According to HSE, AlTeI [Pnnm, no. 58] has a theoretical smallest valence-to-conduction band separation at the same k-point of 3.10 eV.
According to HSE, Ga2Hg3Se6 [R3, no. 146] has a theoretical smallest valence-to-conduction band separation at the same k-point of 1.09 eV.
According to HSE, Hf3Ca2O8 [C2/m, no. 12] has a theoretical smallest valence-to-conduction band separation at the same k-point of 5.96 eV and a theoretical SOC-corrected band gap of 5.82 eV.
According to HSE, WVO4 [Pbcn, no. 60] has a theoretical smallest valence-to-conduction band separation at the same k-point of 1.34 eV, a volumetric mass density of 7.75 g/cc and a decomposition energy (negative if stable) of 86 meV atom⁻¹.
At the HSE level, V3CaO8 [C2/m, no. 12] shows a theoretical smallest valence-to-conduction band separation at the same k-point of 2.65 eV, a volumetric mass density of 3.31 g/cc and a decomposition energy (negative if stable) of 18 meV atom⁻¹.
According to r2SCAN+U, V2Sr3O7 [I4/mmm, no. 139] has a theoretical smallest valence-to-conduction band separation at the same k-point of 0.89 eV.
At the HSE level, half-Heusler MgLiSb shows a theoretical smallest valence-to-conduction band separation at the same k-point of 2.18 eV and a theoretical SOC-corrected band gap of 1.26 eV.
At the HSE level, TiSnB2O6 [R-3, no. 148] shows a theoretical smallest valence-to-conduction band separation at the same k-point of 3.23 eV and a theoretical SOC-corrected band gap of 3.16 eV.
At the HSE level, TlScS2 [P63/mmc] shows a theoretical smallest valence-to-conduction band separation at the same k-point of 2.68 eV and a theoretical SOC-corrected band gap of 1.27 eV. As measured, it has a band gap of 1.51 eV (optical).
According to HSE, CeNiBi [F-43m] has a theoretical smallest valence-to-conduction band separation at the same k-point of 1.43 eV.
According to HSE, BaSI [C2/m, no. 12] has a theoretical smallest valence-to-conduction band separation at the same k-point of 2.66 eV.
According to HSE, Ca4K2Si8O21 [P-1, no. 2] has a theoretical smallest valence-to-conduction band separation at the same k-point of 6.41 eV.